(110) Ta2WRu surface (Fm-3m, #225) by r²SCAN → vacuum work function 4.71 eV
CuInSe2 (Pna2_1, #33), treated as non-magnetic by r²SCAN → mass per unit volume 5.68 g/cm^3, cohesive energy 3.39 eV atom⁻¹ [experimental value: CuInSe2 (I-42d): cohesive energy 3.239 eV per atom (heat of atomization); CuInSe2 (chalcopyrite, I-42d): density 5.65 g/cm³]
wurtzite CdTe by HSE → theoretical energy gap 1.55 eV [experimental value: CdTe (P63mc): band gap 1.47 eV (film, UV-Vis absorption)]
Y4In2O9 (P2_1/c, #14) by G0W0@r²SCAN (with r²SCAN's spin-orbit coupling added) → theoretical minimum direct band gap (G0W0+SOC) 4.29 eV, theoretical minimum direct gap minus fundamental gap from G0W0 with spin-orbit coupling 0.00 eV
Ti3GaAl2 (P4/mmm, #123) by r²SCAN → shear modulus 80 GPa, Young's modulus 197 GPa
Mg3Zr2O7 (Cmcm) by HSE → theoretical energy gap 4.63 eV
Th2SiN2 (I4/mmm, #139) by r²SCAN (remark: the magnetic order is undecided) → net magnetic moment μ 0.00 μ_B/atom
FeWO4Cl (P4/nmm, #129) by HSE06+D3 → largest atom-resolved magnetic moment 3.97 μB, saturation magnetic polarisation Js 0.00 T, energy of the lowest non-ferromagnetic order relative to the ferromagnetic state -22 meV per magnetic atom